{"formula": "CsCl-type MgAu", "case": "15 GPa", "xc": "r²SCAN+D3(BJ)", "V/N [Å3/atom]": 15.3, "measured": "MgAu (Pm-3m) at ambient pressure: volume 17.48 Å³/atom (diffraction)"}
{"formula": "CoWP", "sg": "Pnma", "case": "applied [100]–[010] shear of +4.5%", "xc": "GGA-PBE", "remark": "doubtful: the average over energy may be far from the value at the Fermi level itself, and can even change the other way", "average DOS within approximately ±0.4 eV of the Fermi level [states/eV per atom]": 0.646}
{"formula": "Co2Ni3Si10", "sg": "I4/mmm", "xc": "GGA-PBE", "average DOS within approximately ±0.4 eV of the Fermi level [states/eV per atom]": 0.179}
{"formula": "Hf2Au", "sg": "I4/mmm", "case": "+1.5% biaxial strain in the (001) plane", "xc": "optB88-vdW", "V/N [Å3/atom]": 20.7, "measured": "unstrained Hf2Au (I4/mmm): volume 20.19 Å³/atom (diffraction)"}
{"formula": "MgZnSn2O6", "sg": "R3", "xc": "r²SCAN", "effective mass of electrons [m_0]": 0.27}
{"formula": "Mn3Fe2RuAs3", "sg": "Amm2", "xc": "GGA-PBE", "average DOS within approximately ±0.2 eV of the Fermi level [states/eV per atom]": 0.440, "spin polarization around the Fermi energy [%]": -43.31, "largest local spin magnetic moment μ_spin [Bohr magnetons]": 3.161}
{"formula": "TbNi2B2C", "sg": "I4/mmm", "xc": "PET-OMat-S (machine-learned potential)", "enthalpy of formation [eV per atom]": -0.54}
{"formula": "IrPd2NiGe2", "sg": "P-4m2", "case": "+2.4% axial strain in the [100] direction", "xc": "GGA-PBE", "average DOS within approximately ±0.2 eV of the Fermi level [states/eV per atom]": 0.384, "strain-induced change in total energy [meV atom⁻¹]": 2.437, "uniaxial stress σ (positive in tension) [GPa]": 2.417}
{"formula": "MnNiGeSn", "sg": "F-43m", "xc": "AM05", "V/N [Å3/atom]": 15.9}
{"formula": "ZnIn6SiN8", "sg": "P3m1", "xc": "GFN1-xTB (tight binding)", "wavenumber of the lowest-lying optical phonon at the Brillouin zone centre (negative if imaginary) [cm-1]": 61.12}
{"formula": "AlN", "xc": "AM05", "wavenumber of the lowest-lying optical phonon at the Brillouin zone centre (negative if imaginary) [cm-1]": 234.8}
{"formula": "GeSe2", "sg": "P-3m1", "xc": "PBE+D3(BJ)", "remark": "doubtful", "average v_F [10⁵ m/s]": 3.307}
{"formula": "MgScYO4", "sg": "Aem2", "case": "6 GPa", "xc": "HSE", "calculated smallest direct gap [eV]": 5.328}
{"formula": "CsNaTe", "sg": "P4/nmm", "xc": "GGA-PBE", "wavenumber of the lowest-lying optical phonon at the Brillouin zone centre (negative if imaginary) [cm-1]": 43.63, "mean electronic dielectric constant ε_∞": 4.325, "directionally averaged long-wavelength refractive index": 2.080, "Δn (n_e − n_o)": -0.039}
{"formula": "HfTiNbN3", "sg": "I4mm", "xc": "LAK", "remark": "doubtful: it includes the strain energy of another functional's geometry", "enthalpy of formation [eV per atom]": -1.59}
{"formula": "ordered SnS0.2Te0.8", "sg": "I4/mmm", "xc": "PET-OMat-S (machine-learned potential)", "enthalpy of formation [eV per atom]": -0.29}